GaInS₃ (R3c), -1.5% biaxial strain in the (0001) plane
functional: DFT (LDA)
theoretical band gap: 0.18 eV
experiment: unstrained GaInS3 (P61): band gap 2.73 eV (imaging spectroscopic ellipsometry)